compound  space group  case  functional  remark  result  observed
wurtzite cadmium selenide  -  uniaxial strain ∥ [112̄0]: +3%  DFT (LDA)  -  atomic volume 28 Å³/atom  unstrained CdSe (P63mc): volume = 28.05 Å³/atom (diffraction)
CaCrO₄ (calcium chromate)  I4₁/amd  -  DFT (PBEsol)  -  ΔH_f -2.5 eV/atom  formation enthalpy = -1379.1 kJ/mol (single crystal, 298 K)
TiMoSi4  P21/m  -  WC  doubtful: it includes the strain energy of another functional's geometry  ΔH_f -0.4 eV/atom  -
ZrTa₂C₃  P3̄m1  uniaxial strain ∥ [0001]: +0.8%  r²SCAN+SOC  -  mean density of states in a window of roughly ±0.2 eV centred on E_F 0.278 states/eV per atom; strain energy 1.042 meV atom⁻¹; longitudinal stress in uniaxial tension (+) or compression (−) 3.709 GPa  -
KCaCrF₆  P321  -  PBE+U  -  largest local magnetic moment (spin contribution) 2.910 μB  -
HfZrNbS₆  P3m1  -  PBE+D3(BJ)  -  atomic volume 20 Å³/atom  -
AgCu₂Sn  Amm2  (100) plane strained biaxially by +1.5%, remaining dimensions unchanged  DFT (PBEsol)  doubtful  average in-plane stress (σ_xx + σ_yy)/2 (tensile > 0) 3.181 GPa  -
HfTiN₂O  Cm  -  MACE-MPA-0 (machine-learned potential)  without LO-TO splitting  highest-frequency Γ mode without LO–TO splitting 723 cm⁻¹  -